Task: estimate the HSE result for BeZnSi2N4 (#82).
Answer: calculated smallest direct gap 4.97 eV

Task: estimate the AMSET in r2SCAN result for 6H-SiC (P63mc) (temperature: 300, carriers: electrons, doping: 19).
Answer: AMSET-calculated electron mobility μe at room temperature 1320 cm²/Vs, S (AMSET, ne = 10¹⁹ cm⁻³, T = 300 K) -360 μV/K and AMSET power factor at room temperature and optimal electron doping 52.2 μW/(cm K²)
When it is measured, the electron mobility is 400 cm²/(V s) (6H, 300 K, drift mobility, purest material).

Q: What does r²SCAN give for Rh3Cr2(105) surface (#139)?
A: The work function Φ is 4.6 eV.

Q: What does r2SCAN+rVV10 give for Ba2Ge2Se5 (#62)?
A: The K0 is 29 GPa.

Q: What does HSE give for NaCuO (I4/mmm)?
A: The V/N is 15 A^3/atom.
Experimentally, NaCuO (I4/mmm) has a volume of 15.27 Å³/atom (diffraction).

Q: What does r2SCAN+rVV10 give for LaGeS3(10-2) surface (#14) (remark: about 0.9 eV more on a face of like energy)?
A: The χ (semilocal DFT) is 2.95 eV and the ionization energy (IE) calculated with a semilocal XC functional is 5.20 eV.

Q: What does r2SCAN+rVV10 give for BaHCl3 (#11)?
A: The calculated band-gap energy is 6.2 eV.

Q: What does r2SCAN+rVV10 give for Ga2GeSe (I-42d)?
A: The volumetric mass density is 5.15 g/cm3, the E_hull (compound itself excluded from the hull) is -2 meV per atom and the cohesive energy is 3.54 eV/atom.